Computed values

With PBEsol, we obtain for MgLaMn₂Al (I4̄m2) an elastic constant C13 of 58.08 GPa, an elastic constant C33 of 124.3 GPa, an elastic constant C44 of 49.13 GPa, a largest spin moment on one atom of 1.027 μB, a Poisson's ratio (Hill average) of 0.293 and a longitudinal speed of sound in a polycrystal of 4.883 km/s. With PBEsol, we obtain for Ag₂CdGeCl₆ (R3) a computed band gap of 2.35 eV. With EAM (force field), we obtain for Ni₂CuAl₃ (Cmmm) (at 5 GPa) a lowest optical phonon at the zone centre (negative if imaginary) of 45.59 cm⁻¹. Calculations on NbZr₂C (Cmcm) (+1% biaxial strain in the (010) plane) with PBEsol yield a computed band gap of 0.00 eV. With PET-OMAD-S (machine-learned potential), we obtain for Ti₃Ir₂Pt (P4/mmm) (+2.4% biaxial strain in the (001) plane, other dimensions held) a lowest optical phonon at the zone centre (negative if imaginary) of 53.00 cm⁻¹. Calculations on YAlGe (Cmcm) with PBEsol yield a density of states within about 0.2 eV of the Fermi level of 0.283 states/eV per atom, a Drude plasma energy (mean over directions) of 3.534 eV and a resistivity times mean free path, ρλ (mean over directions) of 25.56 10⁻¹⁶ Ω m². Calculations on CaZnGe (P4/nmm) with LDA (remark: doubtful: it includes the strain energy of another functional's geometry) yield an energy of formation of -0.54 eV per atom. Calculations on NbTaAl (Imma) with OFR2 yield a volume of 17.3 Å³ per atom. Calculations on Zn2CdTeO6 (R3) with SevenNet-l3i5+D3(BJ) (machine-learned potential) yield a lowest optical phonon at the zone centre (negative if imaginary) of 89.45 cm⁻¹. Calculations on Na₂Li₂BaP₂ (R3̄m) with PET-OMAD-S (machine-learned potential) (remark: without LO-TO splitting) yield a top optical phonon of 347 cm⁻¹. With TM, we obtain for CdHg₃F₈ (Pm) a volume of 12.7 Å³ per atom. With r2SCAN, we obtain for zinc-blende GaN (F-43m) (remark: without LO-TO splitting) a top optical phonon of 551 cm⁻¹. Measurements on it find a highest zone-centre phonon of 552 cm⁻¹. Calculations on BaPbWO₆ (P312) with r2SCAN (remark: doubtful) yield a hole mass (harmonic mean over directions) of 4.936 m_e. Calculations on Sr₂Fe₂OSe₂F₂ (I4/mmm) with PBEsol+SOC yield a density of states within about 0.2 eV of the Fermi level of 0.404 states/eV per atom, a largest spin moment on one atom of 3.416 μB and a largest orbital moment on one atom, in size of 0.067 μB. Calculations on Hf₄Cr (I4/m) (at 6 GPa) with SevenNet-0 (machine-learned potential) (remark: without LO-TO splitting) yield a top optical phonon of 173 cm⁻¹. With PBEsol, we obtain for TmBi2O4Br (P4/mmm) (+1.5% biaxial strain in the (001) plane, other dimensions held) a mean distance to the nearest neighbour of 2.412 Å, a shortest distance from O to its first shell of neighbours of 2.243 Å and a longest distance from O to its first shell of neighbours of 2.375 Å.